## Ag2Li2TiS4 in I-42m
DFT-r2SCAN results
atomic volume: 21.0 Å³/atom

## MoP2 in Cmc21, +1.6% biaxial strain in the (001) plane
DFT-r2SCAN results
lattice parameter a: 3.213 Å
b lattice parameter: 11.38 Å
unit cell dimension c: 4.950 Å
mass per unit volume: 5.797 g/cm³
mean NN distance: 2.277 Å
shortest center-to-vertex distance in the Mo coordination polyhedron: 2.498 Å
measured: MoP2 (Cmc21): a = 3.145, b = 11.184, c = 4.984 Å (X-ray powder diffraction, on the paper's own axes)

## orthorhombic ZrSeTe in I2_12_12_1, uniaxial strain ∥ [010]: +1%
mBJ results
calculated energy band gap: 1.42 eV

## orthorhombic La2LuSn2 in Immm
SevenNet-l3i5 (machine-learned potential) results
compression modulus: 51 GPa

## tetragonal NiCu6Zn in P4/mmm, biaxially strained by -1.5% in the (001) plane
DFT-r2SCAN results
atomic volume: 11.4 Å³/atom

## hexagonal LaPdP in P6_3/mmc
DFT-PBEsol results
calculated energy band gap: 0.00 eV

## tetragonal Mn2IrRu2PtAl2 in P-4m2
DFT-r2SCAN results
electronic density of states near the Fermi level (within about 0.2 eV): 0.618 states/eV per atom
DOS spin polarization near EF: 86.63 %
isotropic shear modulus μ (Hill approximation): 118.3 GPa
Young's modulus E in the Hill approximation: 300.4 GPa
C11: 395.8 GPa
C12: 96.74 GPa

## triclinic AlAsSSe3 in P1, uniaxial strain ∥ [010]: +1.6%
OFR2 results
strain-induced change in total energy: 0.201 meV atom⁻¹
uniaxial stress σ (positive in tension): 0.235 GPa